1. La2AgIn3 (P3m1, trigonal): DFT-HSE06 calculated energy band gap 0.00 eV
2. BaPd2Ge (P63/mmc), (11-20) surface, 10.9 Å film: r²SCAN+D3(BJ)+SOC calculated energy band gap 0.00 eV
3. RhNiZn2 (Fm-3m): vdW-DF3-opt2 calculated energy band gap 0.00 eV
4. CsRbO(11-20) surface (R3m, rhombohedral), 6.2 Å film: DFT-HSE06 calculated energy band gap 1.53 eV
5. Ag2CuAl2 (Imm2, orthorhombic): DFT-HSE06 calculated energy band gap 0.00 eV
6. SrAlSiH(11-20) surface (P3m1, trigonal), 4.2 Å film: HSEsol calculated energy band gap 0.99 eV; vs experimental value: bulk SrAlSiH (P3m1): band gap 0.63 eV (powder, optical absorption)
7. Ga3AlBAs5 (Cm, monoclinic): sX-LDA calculated energy band gap 1.02 eV
8. SrCaHgP2 (Cmc21), (110) surface, 12.3 Å film: vdW-DF3-opt1 calculated energy band gap 0.71 eV
9. Al2NP(110) surface (Pmc2_1, orthorhombic), 12.0 Å film: HISS calculated energy band gap 2.77 eV
10. ordered ZrS1.25Se0.25Te0.5 (Pm, monoclinic), isolated sheet, 1 layer: HSE06+D3(BJ) calculated energy band gap 0.56 eV
11. Zr4TiIn3(100) surface (I4/mmm, tetragonal), 8.7 Å film: DFT (LDA) calculated energy band gap 0.00 eV
12. calcium metagermanate perovskite(100) surface (Pnma, orthorhombic), 5.3 Å film: DFT-HSE06 calculated energy band gap 4.08 eV
13. Nb5Fe (P4/mmm, tetragonal): DFT (LDA) calculated energy band gap 0.00 eV
14. CaTiF6 (Fm-3m), (001) surface, 16.5 Å film: DFT-HSE06 calculated energy band gap 6.94 eV
15. ullmannite-type IrSbSe (P2_13, cubic): TASK calculated energy band gap 1.71 eV
16. IrSbP(001) surface (P2_1/c, monoclinic), 11.5 Å film: DFT-PBEsol calculated energy band gap 0.00 eV
17. Mg3Au2Ag2(11-20) surface (R-3m, rhombohedral), 9.2 Å film: DFT-HSE06 calculated energy band gap 0.00 eV
18. CsBrClF (P6_3mc, hexagonal): DD-PBE0 calculated energy band gap 6.78 eV
19. ZrAu2Al(110) surface (Fm-3m, cubic), 9.3 Å film: HSEsol calculated energy band gap 0.00 eV
20. sodium ozonide(100) surface (Imm2, orthorhombic), 9.3 Å film: DFT-HSE06 calculated energy band gap 0.00 eV
21. Sc4FeBi(001) surface (C2/c, monoclinic), 5.2 Å film: r²SCAN+SOC calculated energy band gap 0.00 eV
22. Sn3AsTe2 (I4/mmm, tetragonal): LDA (VWN) calculated energy band gap 0.00 eV
23. Cs4MgP2 (R-3m, rhombohedral): GW (G0W0 from r²SCAN) calculated energy band gap 1.47 eV
24. B20 RuGe (P213): DFT-r2SCAN calculated energy band gap 0.18 eV; vs experimental value: band gap 0.15 eV (B20 cubic, ceramic, electrical resistivity)
25. magnesium acetylide(100) surface (P4_2/mnm, tetragonal), 15.7 Å film: DFT-HSE06 calculated energy band gap 3.20 eV
26. Li2MgSnS4 (Pc, monoclinic): PBE0 calculated energy band gap 4.41 eV
27. ordered Hf0.5Zr0.5S1.5Se0.5 (C2/m, monoclinic): HSEsol calculated energy band gap 1.40 eV
28. ordered ZnS0.6Se0.4 (C2, monoclinic): GW (G0W0 from PBEsol) calculated energy band gap 2.95 eV
29. ordered Zr0.5Ti0.5O2 (I-4m2, tetragonal): HSE12 calculated energy band gap 4.28 eV; vs experimental value: Zr0.5Ti0.5O2 (alloy, Pbcn): band gap 3.65 eV (diffuse reflectance at room temperature)
30. Sb6STe8 (Cm, monoclinic): MS0 calculated energy band gap 0.33 eV
31. AgAsS(001) surface (Pnma, orthorhombic), 14.8 Å film: HISS calculated energy band gap 0.00 eV
32. Mg2AgAlSe4(100) surface (I-42m, tetragonal), 14.9 Å film: DFT-PBEsol calculated energy band gap 1.10 eV